DFT results

With r2SCAN, we obtain for lanthanum monogermanide (space group P2₁/c) (nonmagnetic calculation) a theoretical density of 6.37 g cm⁻³, a crystal binding energy relative to isolated atoms of 4.78 eV/atom and a D(EF) of 0.559 per eV per atom. With r2SCAN, we obtain for Al₁₀Ga₃O₁₇ (space group R3̄m) an enthalpy of formation of -2.89 eV/atom. Calculations on TiCrF₈ (space group P4₁2₁2) with r2SCAN+U+rVV10 yield an enthalpy of formation of -3.08 eV/atom. Calculations on Sc6Os7Al8Si8 (space group Fm-3m) with r2SCAN yield a cell volume per atom of 15.3 A^3/atom. Calculations on NiGe6 (space group P-3m1) (no spin) with r2SCAN yield a theoretical density of 5.76 g cm⁻³, a crystal binding energy relative to isolated atoms of 4.03 eV/atom and a D(EF) of 0.154 per eV per atom. With r2SCAN+U, we obtain for MnFeF5 (space group Immm) a net spin moment of 0.00 μB per atom. With r2SCAN, we obtain for lithium fluoride (space group P6₃/mmc) a cell volume per atom of 8.0 A^3/atom. Experiment gives LiF (Fm-3m) a volume of 8.17 Å³/atom (diffraction). With r2SCAN+U, we obtain for nickel(II) chloride (space group Pbcn) a maximum on-site magnetic moment of 1.67 μ_B, a magnetization of 0.00 T and an energy of the lowest non-ferromagnetic order relative to the ferromagnetic state of -37.4 meV per magnetic atom. In the lab, NiCl2 (R-3m) shows an ordered moment of 2.11 μB (for Ni). Calculations on Fe₃Sb₂O₇Br (space group R3m) with r2SCAN+U+rVV10 yield a bulk modulus of 50 GPa. Calculations on the (301) surface of Tl4SnS4 (space group P2/m) with r2SCAN+rVV10 yield an E_surf of 0.25 J/m². Calculations on MgSr₃Si₈ (space group P3̄m1) with HSE06 yield a theoretical smallest valence-to-conduction band separation at the same k-point of 1.20 eV and a theoretical fundamental gap including spin–orbit effects of 0.75 eV. With r2SCAN, we obtain for IrRhRuV (space group Pmmm) a bulk modulus of 311 GPa. With r2SCAN+rVV10, we obtain for Al₂Zn₂PN₅ (space group P2₁) a net spin moment of 0.00 μB per atom. With r2SCAN, we obtain for PdGa2O3 (space group C2/m) (remark: the magnetic order is undecided) a net spin moment of 0.07 μB per atom. With r2SCAN, we obtain for Sc₃Fe₄MnY₈O₂₄ (space group Cc) an enthalpy of formation of -3.21 eV/atom. With GLLB-SC, we obtain for LGSe (space group Pna2₁) a theoretical difference between the direct and fundamental band gaps (GLLB-SC) of 0.00 eV. Calculations on RuCo₃Y₂(022̄1) surface (space group R3̄m) with r2SCAN yield an E_surf of 1.73 J/m². Calculations on V₂SiO₄ (space group Imma) with PBEsol+DMFT at 600 K yield a fraction of states at the poorer edge of the gap from a single magnetic species in dynamical mean-field theory of 81 %. Calculations on In4AlP5 (space group I-4) with HSE06 yield a theoretical electronic band gap of 1.87 eV. As measured, Al0.2In0.8P (P63mc) has a band gap of 1.8 eV (nanostructure, 300 K, broad cathodoluminescence peak assigned to the shell). With r2SCAN, we obtain for MoAc₂O₅ (space group Pnma) a maximum on-site magnetic moment of 0.89 μ_B, a magnetization of 0.00 T and an energy of the lowest non-ferromagnetic order relative to the ferromagnetic state of -15 meV per magnetic atom. Calculations on ScZnLiN₂ (space group P3m1) with r2SCAN yield a theoretical density of 4.73 g cm⁻³, an E_hull (compound itself excluded from the hull) of 54 meV/atom and a crystal binding energy relative to isolated atoms of 4.38 eV/atom. With r2SCAN+U, we obtain for NiZn₂Mg₂O₅ (space group R3̄m) a cell volume per atom of 9.4 A^3/atom. Calculations on BiAgSr (space group Pnma) with r2SCAN+rVV10 yield an enthalpy of formation of -0.71 eV/atom. With r2SCAN, we obtain for NbSnBaN₃ (space group Cc) a net spin moment of 0.00 μB per atom.